{"formula": "AgCsH2", "sg": "R-3m", "xc": "revTPSS", "calculated VBM–CBM gap [eV]": 0.43}
{"formula": "CdI2-type nickel ditelluride", "case": "+1% biaxial strain in the (0001) plane", "measured": "unstrained NiTe2 (P-3m1): volume 22.94 Å³/atom (diffraction)", "xc": "PBE+D3(BJ)", "mean atomic volume [Å³ per atom]": 21.9}
{"formula": "ordered Cd0.5Hg0.5Te", "sg": "P3m1", "case": "P3m1 order with 25% unlike pairs", "xc": "Stillinger-Weber (force field)", "energy per atom referenced to the P3m1-ordered phase with 38% unlike pairs [meV per atom]": 0.000}
{"formula": "nickel bromide (NiBr2)", "case": "ultrathin sheet", "xc": "rSCAN", "IP [eV]": 6.48}